Simulation summary

- Bi15ScZr8O40 (P1, triclinic): DFT (r2SCAN) smallest principal value of the conduction-band effective mass tensor 0.53 m_e, electron effective mass in the heaviest direction 0.66 m_e, energy separation to the next conduction band at the CBM 0.47 eV, smallest splitting between the lowest and next conduction bands near the conduction band minimum 0.08 eV, abs(E_c↑ − E_c↓) 0.00 eV, minimum eigenvalue of the hole effective-mass tensor 0.78 m_e
- HfSnS3 (Pnma, orthorhombic): r²SCAN+rVV10 calculated density 5.52 g/cm^3, formation energy ΔE_cp relative to the most competing phases -12 meV atom⁻¹, E_coh per atom 5.18 eV atom⁻¹; vs measured: density = 5.578 g/cm³ (orthorhombic, calculated from X-ray cell)
- BaZnF4 (Cmc21): r²SCAN+rVV10 atomic volume 15 Å3/atom; vs measured: volume = 14.83 Å³/atom (150 K, diffraction)
- Gd3YO6 (Ia-3, cubic), ion: Cu, by: interstitial, directions: 1: r²SCAN (on a learned potential's structures, which DFT didn't relax again where its forces were small, with any size correction from that potential's own relaxations) copper interstitial migration energy along the most favorable pathway 0.986 eV
- HfTaPd6 (P6_3/mmc, hexagonal): DFT (r2SCAN) shear modulus μ 92 GPa, modulus of elasticity 240 GPa
- tavorite LiCr(PO4)F: r²SCAN+U (remark: the magnetic order is undecided) maximum local magnetic moment 2.43 μ_B, magnetization 0.41 T, energy of the lowest non-ferromagnetic order relative to the ferromagnetic state 0.0 meV per magnetic atom
- SnSe5 (C2/m, monoclinic), Ga_{i} center: the study of a defect (r²SCAN+rVV10, against HSE06's band edges) defect formation energy (DFE) with E_F at the center of the band gap, under defect-favoring growth conditions 0.15 eV, interstitial formation energy at mid-gap (elemental reference) -1.58 eV
- SrPd4Te2 (211) surface (P4_2/mnm, tetragonal): DFT (r2SCAN) electron work function 4.2 eV
- Na14AuCd (P4/mmm, tetragonal): r²SCAN+rVV10 magnetic moment 0.0 μ_B/atom
- Ruddlesden–Popper Sr3Ti2O7 (I4/mmm), gap: HSE06: the Bethe-Salpeter equation (on r²SCAN's bands, from HSE06's gap) E_opt (lowest bright exciton, band gap from HSE06) 3.41 eV
- Nb36PtGa17C18 (P-6m2, hexagonal): DFT (r2SCAN) calculated density 7.87 g/cm^3, formation energy ΔE_cp relative to the most competing phases 10 meV atom⁻¹, E_coh per atom 6.47 eV atom⁻¹, DOS at the Fermi level 0.42 per eV per atom
- ScIrGe (Pnma): DFT (r2SCAN) calculated density 10.30 g/cm^3, formation energy ΔE_cp relative to the most competing phases -68 meV atom⁻¹, E_coh per atom 6.05 eV atom⁻¹, DOS at the Fermi level 0.24 per eV per atom